C6H2B2Cl2Se4 (P-1) by rVV10 -> cell volume per atom 19 Å³/atom
titanium selenide Ti5Se6 (R-3m) by vdW-DF2 -> cell volume per atom 21 Å³/atom
magnesium zirconium tin nitride Mg2ZrSnN4 (P2/m) by r²SCAN -> cell volume per atom 11 Å³/atom
AuSbAs (P2_13), at 1 GPa by MS1 -> cell volume per atom 22 Å³/atom
coronene (C24H12) (P2_1/c), at 4 GPa by PET-MAD-S 1.6+D3(BJ) (machine-learned potential) (remark: doubtful: it relaxed to a cell whose proportions differ from the given one's by over 8%) -> cell volume per atom 8 Å³/atom [lab value: C24H12 (P21/c) at ambient pressure: volume = 9.85 Å³/atom (diffraction)]
Ge3SnSe2Te2 (P4mm), +0.8% uniaxial strain along [110] by HSE -> cell volume per atom 26 Å³/atom
Be2Hf intermetallic (P6/mmm), +0.75% axial strain in the [11-20] direction by MS0 -> cell volume per atom 13 Å³/atom
AlGa4NP4 (R3m) by rMS-RPBEl -> cell volume per atom 19 Å³/atom
indium lead antimonide InPbSb (P6_3mc) by MACE-MPA-0 (machine-learned potential) -> cell volume per atom 33 Å³/atom
copper rhodium selenide CuRh2Se4 (Fd-3m) by r²SCAN -> cell volume per atom 20 Å³/atom
Ag2In4BiSbS4 (C222) by GGA-PBEsol -> cell volume per atom 28 Å³/atom
In4Al2N3As3 (P3m1), at 3 GPa by GGA-PBEsol -> cell volume per atom 19 Å³/atom
HgInTeI (P3m1), under biaxial strain of +0.8% in the (0001) plane by r2SCAN+D3(BJ) -> cell volume per atom 37 Å³/atom
xenon difluoride (XeF2) (I4/mmm) by r2SCAN+D3(BJ) -> cell volume per atom 21 Å³/atom
Sb2Ga2SSe5 (Cm), +1.5% axial strain in the [001] direction by PET-MAD-S 1.6+D3(BJ) (machine-learned potential) -> cell volume per atom 24 Å³/atom
strontium gadolinium fluoride SrGdF5 (P4/mmm) by SevenNet-0+D3(BJ) (machine-learned potential) -> cell volume per atom 14 Å³/atom
NbWMo2Co12 intermetallic (P-6m2) by GGA-PBEsol -> cell volume per atom 11 Å³/atom
Be2GeSiAs4 (I-4) by GGA-PBEsol -> cell volume per atom 19 Å³/atom
gallium(III) telluride (Ga2Te3) (Fddd) by GGA-PBEsol -> cell volume per atom 26 Å³/atom
Pt8Cu (I4/mmm) by BLYP -> cell volume per atom 16 Å³/atom
double perovskite Ba2CdWO6, at 12 GPa by SevenNet-l3i5 (machine-learned potential) -> cell volume per atom 14 Å³/atom
Al2CS (R-3m) by PET-MAD-S 1.6 (machine-learned potential) -> cell volume per atom 12 Å³/atom
LaNaSeSO8 (P3m1) by r²SCAN -> cell volume per atom 15 Å³/atom
lead tin sulfide PbSnS2 (Amm2) by r2SCAN+rVV10 -> cell volume per atom 25 Å³/atom